Calculated properties

bismuth selenite (Bi2(SeO3)3) (space group P2_1/c)
functional: HSE
calculated VBM–CBM gap: 4.78 eV

TlAg7Zn16B8O32 (space group I-42m)
functional: r2SCANh
calculated VBM–CBM gap: 1.78 eV

ordered Ge0.5Si0.5O2 (space group P3_121)
functional: HSE
calculated VBM–CBM gap: 6.55 eV

HgCd4Se4S (space group Imm2)
functional: DD-r2SCANH with spin-orbit coupling
calculated VBM–CBM gap: 1.38 eV

AgHgVO4 (space group C2)
functional: HSE
calculated VBM–CBM gap: 2.79 eV

wurtzite gallium phosphide
functional: r2SCAN+rVV10
calculated VBM–CBM gap: 1.73 eV
observed: GaP (P63mc): band gap 2.19 eV (nanostructure, film, 10 K, photoluminescence excitation)

AlS (space group P63/mmc)
functional: HSE
calculated VBM–CBM gap: 2.14 eV

SiNF (space group Pmn2_1)
functional: HSE
calculated VBM–CBM gap: 6.86 eV

Ga4GeSb2Te (space group I-42m)
functional: r2SCAN+rVV10
calculated VBM–CBM gap: 0.54 eV

FeIrO4 (space group Cmmm)
functional: HSE
calculated VBM–CBM gap: 0.57 eV

Li2NiSnO4 (space group P2/m)
functional: r2SCAN+U
calculated VBM–CBM gap: 2.83 eV

Rb2Nb3Cl9 (space group C2/m)
functional: r²SCAN
calculated VBM–CBM gap: 1.22 eV

RuSi26C27 (space group F-43m)
functional: HSE
calculated VBM–CBM gap: 1.20 eV

Y15Bi16NiO48 (space group P1)
functional: HSE
calculated VBM–CBM gap: 1.50 eV

Tl3AsO4 (space group P63)
functional: an optimally tuned hybrid with spin-orbit coupling
calculated VBM–CBM gap: 3.89 eV

Ca2CdSe3 (space group C2/c)
functional: DD-r2SCANH with spin-orbit coupling
calculated VBM–CBM gap: 2.88 eV

Cu3Ga3Te4Se2 (space group C2)
functional: HSE
calculated VBM–CBM gap: 1.30 eV

CdIn2S4 (space group I-4)
functional: HSE
calculated VBM–CBM gap: 2.54 eV
observed: CdIn2S4 (thiospinel, Fd-3m): band gap 2.3 eV (powder, UV-vis/NIR diffuse reflectance)

NdZnSbO (space group P4/nmm)
functional: r²SCAN
remark: 4f levels left out
calculated VBM–CBM gap: 0.45 eV

BiGaTeO6 (space group P312)
functional: HSE
calculated VBM–CBM gap: 3.63 eV
observed: band gap 3.49 eV (298 K, UV-vis diffuse reflectance)

GdBrF2 (space group P2_1/m)
functional: HSE
calculated VBM–CBM gap: 5.35 eV

CdAl4O7 (space group C2/c)
functional: an optimally tuned hybrid with spin-orbit coupling
calculated VBM–CBM gap: 6.66 eV

Hg2ZnTe3 (space group Cc)
functional: r2SCAN+rVV10
calculated VBM–CBM gap: 0.19 eV

matlockite (lead chlorofluoride)
functional: DD-RSH-CAM with spin-orbit coupling
calculated VBM–CBM gap: 5.09 eV
observed: optical gap 4.59 eV (single crystal, transmission edge)

Sr16Nb7AsO24N8 (space group Amm2)
functional: HSE
calculated VBM–CBM gap: 1.50 eV

Sn8O8(TeO4)(SO4)7 (space group C2)
functional: G0W0 with spin-orbit coupling
calculated VBM–CBM gap: 5.46 eV

Pr2AlTe (space group Cmcm)
functional: r²SCAN
remark: 4f levels left out
calculated VBM–CBM gap: 0.00 eV

barium metatantalate (BaTa2O6) (space group Pbam)
functional: HSEsol
calculated VBM–CBM gap: 4.43 eV
observed: BaTa2O6 (orthorhombic): band gap 4.1 eV

In2O(PO4) (space group P-1)
functional: r²SCAN
calculated VBM–CBM gap: 2.74 eV

K2CuCl5 (space group I4mm)
functional: HSE
calculated VBM–CBM gap: 1.15 eV

PrMnO4 (space group I4_1/amd)
functional: HSE
remark: 4f levels left out
calculated VBM–CBM gap: 3.21 eV

RbNdS2 (space group R-3m)
functional: HSE
remark: 4f levels left out
calculated VBM–CBM gap: 3.16 eV